First-principles data

Formula  Symmetry  Case  Method  Remark  Computed VBM–CBM gap [eV]  experimental value
Br3 Pb1 Tl1  #62  -  vdW-DF-cx  -  2.45  -
Be3HgS4  P-43m  -  WC  -  2.26  -
K2 O6 Po1 Zr1  #123  P4/mmm atomic arrangement with 33% mixed pairs  DFT (r2SCAN)  -  0.00  -
Co1 Pt2 W1  #123  -  DFT (PBEsol)  not the ground state  0.00  -
Pd2 Pt1 Yb1  #123  (001)-plane biaxial strain: +0.8%  LDA+SOC  -  0.00  -
ordered Zr0.5Ti1.5B  #2  +1.5% equibiaxial strain in (100), other strain components zero  DFT (PBEsol)  -  0.00  -
Co1 Ga5 Y1  #123  +2.25% equibiaxial strain in (001), other strain components zero  DFT (PBEsol)  -  0.00  unstrained Co1 Ga5 Y1 (P4/mmm): band gap 0 eV (a metal, no gap)
Bi2 Cu1 K1 O2 S2  #115  -  HSE06+D3(BJ)  -  1.90  -
chalcopyrite MgSiP2  -  -  hybrid DFT (HSE06)  -  2.01  band gap 2.34 eV (chalcopyrite, UV-vis-NIR transmittance)
Cs3 K1 Rb2 Se6  #44  -  hybrid DFT (HSE06)  -  2.28  -
C1 Ge3 Nb2 Si2  #35  -  hybrid DFT (HSE06)  -  0.00  -
Ca2 O5 Ti2  #123  in the Sr2Ti2O5 lattice  hybrid DFT (HSE06)  -  0.00  -